DFT results

At the HSE level, Zn$_{2}$CdSTe$_{2}$ (I$\bar{4}$m2) (remark: without LO-TO splitting) shows a maximum zone-center phonon frequency (no LO-TO splitting) of 256 cm-1. According to GGA-PBEsol, Ni$_{2}$LiP$_{2}$ (Fmmm) has a D(E) averaged from about 0.4 eV below to about 0.4 eV above E$_{F}$ of 0.500 states/eV per atom. According to MACE-MPA-0 (machine-learned potential), Cd$_{2}$GeSe$_{4}$ (I$\bar{4}$2m) has a c$_{44}$ of 17.80 GPa, a Hill-averaged Poisson ratio of 0.299, a longitudinal acoustic velocity (polycrystalline average) of 2.891 km/s, a speed of sound (shear waves, polycrystal) of 1.548 km/s and a Debye temperature Θ$_{D}$ from the average sound velocity of 165.7 K. According to PBEsol+DMFT, ordered Ni$_{3}$Te$_{1.5}$Se$_{0.5}$ (R3) has a largest long-lived d-shell local moment in the paramagnetic state of 0.069 μ_B, a max. d-shell μ$_{inst}$ of 0.990 μ_B and a m*/m$_{band}$ of 1.459. At the GGA-PBEsol level, LaAcCs$_{2}$Se$_{3}$S (Pm) shows a bulk modulus K of 34 GPa. At the r²SCAN level, β-MoB2 (R-3m) (at 2.5 GPa) shows a volume per atom of 9.0 Å³ per atom. In the lab, MoB2 (P6/mmm) at ambient pressure shows a volume of 8.27 Å³/atom (diffraction). At the PBEsol+DMFT level, Co$_{3}$MnB$_{2}$ (Fmm2) shows a largest long-lived d-shell local moment in the paramagnetic state of 2.273 μ_B and a max. d-shell μ$_{inst}$ of 2.812 μ_B. At the PET-OMat-S (machine-learned potential) level, Ag$_{3}$Pt$_{2}$ (R$\bar{3}$m) shows an E$_{form}$ of -0.05 eV atom⁻¹.